vdW-DF-cx predicts that GaY3N4 (P3m1) (remark: doubtful: it relaxed to a cell whose proportions differ from the given one's by over 8%) has a calculated band gap of 0.8 eV.

LAK gives Sr2HfNbO6 (Pmmm) a calculated band gap of 0.0 eV.

GLLB-SC predicts that a freestanding sheet of In2SeS (biaxial strain ε_∥ = -1.2%) has a calculated band gap of 3.3 eV.

HSE06 hybrid DFT gives K2WCl6 (Fm-3m) (P = 1 GPa) a calculated band gap of 0.0 eV.

HSE06 hybrid DFT predicts that a sheet of InGaSSe has a calculated band gap of 2.2 eV.

DFT (PBE) gives Ge2CO6 (C2) a calculated band gap of 3.8 eV.

HSE06 hybrid DFT predicts that cubic SrTiO3 (Pm-3m) has a calculated band gap of 3.3 eV. Experimentally, it has a band gap of 3.3 eV (perovskite).

r2SCAN+rVV10 gives SnGeO2 (P4/nmm) ((001) biaxial strain, ε = +3%) a calculated band gap of 1.2 eV.

DFT (PBE) predicts that MgCdGe2O6 (R3) has a calculated band gap of 2.3 eV.

r2SCAN+rVV10 predicts that Cu2TlSe2 (I4/mmm) ((100) biaxial strain, ε = +2.4%) has a calculated band gap of 0.0 eV.

HSE06+D3(BJ)-ATM predicts that Pt2SSe2Te (P3m1) has a calculated band gap of 0.0 eV.

r2SCAN meta-GGA predicts that Mo2CrN3 (Cmc21) (+2.4% biaxial strain in the (001) plane, other dimensions held) has a calculated band gap of 0.0 eV.

HSE06 hybrid DFT gives NaFeSn2O6 (C2/c) (collinear AFM, moments changing sign from one (001) plane to the next) a calculated band gap of 3.5 eV.

DFT (PBE) gives double perovskite MgLa2TiO6 (+3% strain along [100], no Poisson relaxation) a calculated band gap of 3.1 eV.

DFT-LDA predicts that Li3AuB4C4 (P2/m) has a calculated band gap of 0.0 eV.

HSE06@PBE predicts that PbZrO3 (Amm2) has a calculated band gap of 3.7 eV.

HSE06@PBE predicts that Al3InP4 (Amm2) (uniaxial [100] strain of +1.5%) has a calculated band gap of 2.2 eV.

HSE06@PBE predicts that orthorhombic ZnSiN2 (Pna21) (uniaxial [010] strain of -3%) has a calculated band gap of 5.0 eV.

GW (G₀W₀@PBE) gives AsSbSe2Te (R3m) a calculated band gap of 0.5 eV.

PBE+D3(BJ) gives BiSbSe3 (Cm) a calculated band gap of 0.2 eV.

HSE06 hybrid DFT gives Cu3NbSe3S (R3m) a calculated band gap of 2.3 eV.

HSE06@PBE gives PbMgSSe (R3m) (P = 4 GPa) (remark: doubtful: the step to a band edge, which was taken from another method's bands, may not hold here) a calculated band gap of 2.3 eV.

PBE0@PBE gives Ga2AsBr (R3m) (at the lattice parameters of Ga2PBr) a calculated band gap of 2.0 eV.

DFT-LDA predicts that Mn6GeSi (P4/mmm) (at the lattice parameters of Ru6GeSi) has a calculated band gap of 0.0 eV.

HSE06 hybrid DFT predicts that BaSrHfTiO6 (F-43m) has a calculated band gap of 4.0 eV.

r2SCAN meta-GGA predicts that Hf8Si7Ge (Fmmm) (at the lattice parameters of Ti8Si7Ge) has a calculated band gap of 0.0 eV.

GLLB-SC gives WMoSe4 (P-6m2) ((0001) plane strained biaxially by +2.4%, remaining dimensions unchanged) a calculated band gap of 1.1 eV. Measurements on Mo0.5W0.5Se2 (monolayer, P63/mmc) find an optical gap of 1.65 eV (monolayer, 12 K, photoluminescence).

DFT-LDA gives CdSnO2 (P4mm) a calculated band gap of 0.4 eV.

DFT (PBEsol) gives a freestanding sheet of Sc4COCl4 (biaxial strain ε_∥ = +0.75%) a calculated band gap of 0.0 eV.

DFT (PBEsol) predicts that GaInO3 (R3c) has a calculated band gap of 1.4 eV. As measured, GaInO3 (β-Ga2O3 type, C2/m) has a band gap of 3.3 eV (approximate).

RPBE predicts that YNbO4 (Pmc21) has a calculated band gap of 2.9 eV. When YNbO4 (monoclinic fergusonite, C2/c) is measured, the band gap is 4.56 eV (powder, 300 K, diffuse reflectance).

r2SCAN meta-GGA predicts that Ti3NbSi8 (Cm) has a calculated band gap of 0.0 eV.